- Ba4Po3Te (space group Pm-3m): r2SCAN energy of formation -1.9 eV/atom
- Ga2AlPAs2 (space group I-4m2): PET-OMat-S (machine-learned potential) energy of formation -0.4 eV/atom
- ordered Mg0.5Zn0.5S0.5Se0.5 (space group R3m): PET-MAD-S 1.6 (machine-learned potential) energy of formation -1.3 eV/atom
- BaLiCuSi (barium lithium copper silicide) (space group R3m): PET-MAD-S 1.6 (machine-learned potential) energy of formation -0.3 eV/atom
- W3Cr (space group Cmmm): RPA@r2SCAN energy of formation 0.1 eV/atom
- CuGa3P2Te2 (space group P-4m2): PET-OMat-S+D3(BJ) (machine-learned potential) energy of formation -0.3 eV/atom
- Cd3Cu3S2Se4 (space group P-3m1): LDA (remark: doubtful: it includes the strain energy of another functional's geometry) energy of formation -0.3 eV/atom
- Y-Pd-Ag compound Y2PdAg (space group Amm2): PBEsol energy of formation -0.6 eV/atom
- 1T-molybdenum ditelluride (space group P-3m1): HSE06 (remark: doubtful: it includes the strain energy of another functional's geometry) energy of formation -0.1 eV/atom; vs measured: MoTe2 (P21/m): formation enthalpy = -0.2902 eV/atom (powder, 298.15 K, quoted from O'Hare and Hope)
- W2GaC (tungsten gallium carbide) (space group P63/mmc): r2SCAN energy of formation 0.1 eV/atom
- Hf-Mo-Au compound Hf2MoAu (space group Fm-3m): MS2 energy of formation -0.3 eV/atom
- InAlS3 (indium aluminum sulfide) (space group R3c): PET-OMAD-S (machine-learned potential) energy of formation -0.8 eV/atom
- ordered Cd0.375Zn0.625S0.75Se0.25 (space group P3m1): PBEsol energy of formation -0.7 eV/atom
- NaLi2YSb2 (sodium lithium yttrium antimonide) (space group P-3m1): PBEsol energy of formation -0.8 eV/atom
- Ba2SrInC (space group P4/mmm): r2SCAN energy of formation 0.1 eV/atom
- TaNb2N3 (tantalum niobium nitride) (space group P31m): r2SCAN+SOC energy of formation -0.9 eV/atom
- BaAg2Te2 (space group P-3m1): PET-OMat-S (machine-learned potential) energy of formation -0.8 eV/atom
- ordered AlAs0.8Sb0.2 (space group R3m): LAK (remark: doubtful: it includes the strain energy of another functional's geometry) energy of formation -0.5 eV/atom
- ordered Ag2ZnIn0.5Ga0.5 (space group Cmmm): PBEsol+D3 (remark: doubtful: it includes the strain energy of another functional's geometry) energy of formation -0.1 eV/atom
- Ir-Cu-Al compound Ir2CuAl (space group Fm-3m): revTPSS energy of formation -0.4 eV/atom
- Zr-Au-Ag compound Zr6AuAg (space group Pm-3): r2SCAN energy of formation -0.2 eV/atom
- PbB2HfSe6 (space group R-3): PBEsol energy of formation -0.4 eV/atom
- tantalum diarsenide (space group P6422): LDA energy of formation -0.2 eV/atom
- Sr6HfO8 (space group Fm-3m): r2SCAN+rVV10 energy of formation -3.2 eV/atom
- Sr2TiRuO6 (strontium titanium ruthenium oxide) (space group I4/m): LDA (remark: doubtful: it includes the strain energy of another functional's geometry) energy of formation -2.9 eV/atom
- Dy-Ti-Co compound DyTi2Co2 (space group I4/mmm): PBEsol energy of formation -0.3 eV/atom
- HfCrSi2C4 (space group P3m1): SevenNet-0 (machine-learned potential) energy of formation -0.1 eV/atom
- Li2RbPSe3S (space group Cm): PET-OMat-S (machine-learned potential) energy of formation -0.9 eV/atom
- ordered Cd0.25Mg0.75O (space group P-4m2): HSE06 energy of formation -2.2 eV/atom
- Nb2V3Ni (space group R-3m): r2SCAN energy of formation -0.1 eV/atom
- ordered Sr0.25Ca0.75RhSn (space group I4mm): PBEsol energy of formation -0.7 eV/atom
- CuAg2C3N3Se3 (space group Cm): r2SCAN energy of formation 0.3 eV/atom